Calculated properties

Experimentally, InCl3 (C2/m) has a formation enthalpy of -128.4 kcal/mol (298 K). Within DFT-PBEsol, InCl3 in C2/m is found to have a formation energy from the elements of -1.18 eV/atom.
Within r²SCAN0, cubic cadmium selenide in F-43m is found to have a c33 of 67.0 GPa, a c44 of 24.2 GPa and a c66 of 24.2 GPa.
Within DFT-HSE06, Hf3Ge2 in P4/mbm is found to have a formation energy from the elements of -0.78 eV/atom.
As measured, P2Se5 (P21/c) has a volume of 26.97 Å³/atom (295 K, diffraction). phosphorus pentaselenide (P2Se5) in P2_1/c was studied in optB88-vdW, where its V/N equals 26.8 Å³/atom.
cubic spinel cadmium chromite was studied in PBEsol+U (remark: of the electrons alone, at long wavelengths, on the crystal relaxed again in that), where its refr. index equals 2.32.
Experiment gives Ce3Pd3Bi4 (I-43d) a = 10.058 Å (cubic Y3Sb4Au3 type, XRD). Ce3Pd3Bi4 intermetallic in I-43d was studied in r²SCAN+D3, where its cell parameter a equals 10.029 Å.
yttrium nickel germanide (YNiGe3) in Cmmm was studied in DFT-PBE, where its V/N equals 18.3 Å³/atom.
Experimentally, AgAlS2 (I-42d) has a volume of 20.80 Å³/atom (diffraction). Within DFT-HSE06, chalcopyrite silver aluminum sulfide is found to have a V/N of 21.4 Å³/atom.
Measurements on EuF2 (Fm-3m) find a formation enthalpy of -1188 kJ/mol, or -4.104 eV/atom. cubic europium(II) fluoride was studied in optB86b-vdW, where its formation energy from the elements equals -3.91 eV/atom.
When PtCaO3 (Cmcm) is measured, a = 3.126, b = 9.92, c = 7.351 Å (diffraction, on the paper's own axes). post-perovskite PtCaO3 was studied in r²SCAN+D4, where its cell parameter a equals 3.135 Å, its b-axis lattice constant equals 9.854 Å and its c lattice constant equals 7.335 Å.
Experiment gives Fe (Im-3m) an ordered moment of 2.175 μB (α, for Fe, 300 K, spin moment). Within AM05, α-iron is found to have a μ_spin(Fe) of 2.15 μ_B.
As measured, WC (P-6m2) has a volume of 10.32 Å³/atom (diffraction). Within rVV10, α-tungsten carbide is found to have a V/N of 10.8 Å³/atom.
As measured, Eu3Fe5O12 (Ia-3d) has a saturation moment per atom of 0.139 μB (garnet). Within DFT-r2SCAN, Eu3Fe5O12 garnet is found to have a magnetic moment of 0.65 μB/atom.
LaPdBi intermetallic in F-43m was studied in B3LYP, where its compression modulus equals 67 GPa.
Measurements on TlAsS2 (P21/c) find a volume of 25.76 Å³/atom (diffraction). Within SCAN, lorandite (TlAsS2) is found to have a V/N of 26.7 Å³/atom.
Within revPBE, Cd12Ge17B8O58 in P-4 is found to have a formation energy from the elements of -1.53 eV/atom.
When Mn4Nb2O9 (P-3c1) is measured, the volume is 11.77 Å³/atom (diffraction). Within DFT-PBEsol, manganese niobium oxide (Mn4Nb2O9) in P-3c1 is found to have a V/N of 11.2 Å³/atom.
Experimentally, RbI (Fm-3m) has a band gap of 6.3 eV (NaCl structure). rock-salt RbI in Fm-3m (on the r2SCAN+rVV10 structure) was studied in DD-RSH-CAM with spin-orbit coupling, where its computed bandgap energy equals 6.38 eV.
In the lab, CaSi2B2O8 (Pnma) shows a = 8.037, b = 7.722, c = 8.757 Å (298 K, diffraction, on the paper's own axes). CaSi2B2O8 in Pnma was studied in RPBE, where its cell parameter a equals 8.254 Å, its b-axis lattice constant equals 7.879 Å and its c lattice constant equals 8.945 Å.
In experiments on CsMnBr3 (P63/mmc), the volume is 32.76 Å³/atom (diffraction). cesium manganese bromide (CsMnBr3) in P6_3/mmc was studied in optB86b-vdW, where its V/N equals 31.4 Å³/atom.
Experiment gives BiCsGeS4 (P21/c) a volume of 28.72 Å³/atom (153 K, diffraction). BiCsGeS4 in P2_1/c was studied in rev-vdW-DF2, where its V/N equals 28.4 Å³/atom.
In experiments on Mn3B4 (Immm), a = 2.96, b = 3.032, c = 12.86 Å (diffraction, on the paper's own axes). Within revPBE, manganese boride (Mn3B4) in Immm is found to have a cell parameter a of 2.964 Å, a b-axis lattice constant of 3.004 Å and a c lattice constant of 12.726 Å.
Within optB88-vdW, orthorhombic sodium tetrafluoroborate is found to have a computed bandgap energy of 8.12 eV.
Within B3LYP, A15 SnV3 in Pm-3n is found to have a computed smallest direct band-gap energy E_g,dir of 0.73 eV.
strontium hydroxide (Sr(OH)2) in Pnma was studied in vdW-DF-cx, where its cell parameter a equals 9.801 Å, its b-axis lattice constant equals 3.892 Å and its c lattice constant equals 5.994 Å.
As measured, Cu3NbSe4 (P-43m) has a band gap of 2.17 eV (powder, diffuse reflectance edge). Within DFT-HSE06, sulvanite copper niobium selenide is found to have a computed bandgap energy of 2.26 eV.
Experiment gives CrCl2 (Pnnm) a = 5.957, b = 6.621, c = 3.48 Å (diffraction, on the paper's own axes). Within MS2, chromium(II) chloride (CrCl2) in Pnnm is found to have a cell parameter a of 6.108 Å, a b-axis lattice constant of 6.769 Å and a c lattice constant of 3.441 Å.
Experimentally, FeS2 (Pa-3) has a = 5.4 Å (pyrite). Within r²SCAN-L, pyrite iron disulfide is found to have a cell parameter a of 5.430 Å.
When CoP3 (Im-3) is measured, a = 7.707 Å (skutterudite, 298 K). cobalt triphosphide skutterudite was studied in rVV10, where its cell parameter a equals 7.806 Å.
Experimentally, YbKSiS4 (P21) has a volume of 24.10 Å³/atom (298 K, diffraction). YbKSiS4 in P2_1 was studied in r²SCAN0, where its V/N equals 24.3 Å³/atom.
Experimentally, HfMo2 (Fd-3m) has a volume of 18.13 Å³/atom (diffraction). Within revTPSS, HfMo2 intermetallic in Fd-3m is found to have a V/N of 17.6 Å³/atom.
hafnium tin carbide MAX phase was studied in DFT-r2SCAN, where its cohesive energy per atom equals 6.73 eV/atom.